Calculated properties

* cubic Ag<sub>3</sub>AsSe<sub>4</sub> (P-43m, #215), under biaxial strain of -2.4% in the (111) plane: PBEsol mean atomic volume 24.8 A^3/atom
* ScAlN2 (P-4m2), -2% biaxial strain in the (001) plane: PET-OMat-S+D3(BJ) (machine-learned potential) mean atomic volume 12.1 A^3/atom
* MgTi2Au3 (P4/mmm): PBEsol mean atomic volume 16.7 A^3/atom
* AlB2-type ZrB2 (P6/mmm), -1% biaxial strain in the (10-10) plane: HSE06 mean atomic volume 10.0 A^3/atom [expt.: unstrained ZrB2 (P6/mmm): volume = 10.18 Å³/atom (diffraction)]
* tetragonal RbCu<sub>4</sub>S<sub>3</sub> (P4/mmm, #123): PET-OMAD-S (machine-learned potential) mean atomic volume 17.3 A^3/atom
* tetragonal ScPd<sub>2</sub>Cu (P4/mmm, #123): LDA mean atomic volume 14.1 A^3/atom
* tetragonal KSe<sub>4</sub>S<sub>4</sub> (I-4, #82): PBEsol (remark: doubtful: it relaxed to a cell whose proportions differ from the given one's by over 8%) mean atomic volume 31.2 A^3/atom
* tetragonal Zr<sub>6</sub>WPt (I4/mmm, #139), at 1.5 GPa: r2SCAN+SOC mean atomic volume 20.5 A^3/atom
* tetragonal CsIF (I4/mmm, #139): SG4 mean atomic volume 34.2 A^3/atom
* tetragonal Y<sub>4</sub>AgGa (P4/mmm, #123): PBEsol mean atomic volume 25.7 A^3/atom
* cubic MgZrIrCo (F-43m, #216), under biaxial strain of +3% in the (110) plane: HSE12 mean atomic volume 15.9 A^3/atom
* cubic Sr<sub>4</sub>H<sub>3</sub>F<sub>5</sub> (P-43m, #215): r2SCAN mean atomic volume 16.3 A^3/atom
* anatase-type SnO<sub>2</sub>: LDA mean atomic volume 13.5 A^3/atom [expt.: SnO2 (P42/mnm): volume = 11.92 Å³/atom (diffraction)]
* hexagonal CrN<sub>2</sub> (P6<sub>3</sub>/mmc, #194): PET-OMat-S (machine-learned potential) mean atomic volume 7.9 A^3/atom
* YScAg4 (C2/m), +0.5% biaxial strain in the (010) plane: r2SCAN+SOC mean atomic volume 20.0 A^3/atom
* RbKH2Cl4 (I422): r2SCAN+D4 mean atomic volume 24.5 A^3/atom
* rhombohedral Zr<sub>2</sub>V<sub>3</sub>Ir (R-3m, #166): mBEEF mean atomic volume 16.2 A^3/atom
* monoclinic Ba<sub>2</sub>Sn<sub>3</sub>O<sub>8</sub> (C2/m, #12), under biaxial strain of -1.5% in the (001) plane: r2SCAN mean atomic volume 16.0 A^3/atom
* monoclinic YSi (P2<sub>1</sub>/m, #11): BEEF-vdW mean atomic volume 21.5 A^3/atom
* trigonal Hf<sub>6</sub>N<sub>2</sub>O (P-31m, #162): SevenNet-0 (machine-learned potential) mean atomic volume 15.3 A^3/atom
* rhombohedral PtNi<sub>2</sub>Si<sub>4</sub> (R-3m, #166), at 3 GPa: PBEsol mean atomic volume 13.3 A^3/atom
* γ-MoC (P-6m2), +1% biaxial strain in the (10-10) plane: HSE06 mean atomic volume 10.3 A^3/atom
* K3RbCl4F4 (Amm2): HSE03 mean atomic volume 23.6 A^3/atom
* hexagonal Eu<sub>2</sub>Cu<sub>2</sub>SiGe (P-6m2, #187): HSE06 (remark: doubtful: it relaxed to a cell whose proportions differ from the given one's by over 8%) mean atomic volume 22.5 A^3/atom
* L21 TiCo<sub>2</sub>Al, under biaxial strain of +1.2% in the (001) plane: PBEsol mean atomic volume 12.1 A^3/atom
* tetragonal Hf<sub>4</sub>IrAg (P4/mmm, #123): mBEEF mean atomic volume 19.1 A^3/atom
* orthorhombic ScCuSi (Cmcm, #63): PBEsol mean atomic volume 15.4 A^3/atom
* tetragonal Ta<sub>2</sub>PdAu<sub>3</sub> (P4mm, #99): AM05 mean atomic volume 16.5 A^3/atom
* monoclinic InAl<sub>3</sub>P<sub>2</sub>Sb<sub>2</sub> (Cm, #8): SevenNet-0 (machine-learned potential) mean atomic volume 26.4 A^3/atom
* NaGeSb (P3m1): r2SCAN mean atomic volume 27.7 A^3/atom
* trigonal Ga<sub>3</sub>InN<sub>3</sub>As (P3m1, #156): r2SCAN+SOC mean atomic volume 15.1 A^3/atom
* T′-La<sub>2</sub>PdO<sub>4</sub> (I4/mmm, #139): r2SCAN mean atomic volume 14.9 A^3/atom [expt.: volume = 14.82 Å³/atom (diffraction)]